DFT results

We ran vdW-DF-cx on Mg7Se3Te4 in R3m and found that its calculated minimum direct band gap is 1.917 eV. We ran AM05 on LiSb3O4Cl2 in Amm2 (+1% biaxial strain parallel to (100)) and found that its calculated bandgap energy is 1.93 eV. We ran MACE-MPA-0 (machine-learned potential) on Sn2MgP2 in Cmc21 and found that its lowest Γ-point phonon frequency excluding acoustic modes (imaginary reported as negative) is 40.46 cm-1. We ran r²SCAN on Nb4N4SO3 in P1 and found that its volume is 11.7 Å³/atom. We ran evGW@r²SCAN on KBrCl2 in P63/mmc and found that its calculated minimum direct band gap is 6.737 eV. When Te2Se in P63mc is calculated with r²SCAN+D3(BJ), the a-axis length is 4.073 Å, the unit-cell edge length c is 12.68 Å, the mass density is 6.091 g/cm3, the ⟨dNN⟩ is 2.901 Å, the shortest bond length from Se to its first coordination sphere is 2.849 Å and the longest Se–neighbour distance in the first coordination sphere is 2.849 Å. We ran r²SCAN+D3(BJ) on Cu2VTe2S2 in Cmm2 and found that its volume is 23.6 Å³/atom. When chalcopyrite copper aluminum diselenide is calculated with r²SCAN, the static dielectric constant ε0 is 8.9. Experimentally, CuAlSe2 (I-42d) has a static permittivity of 8.28 (in the basal plane, polarised infrared reflectivity).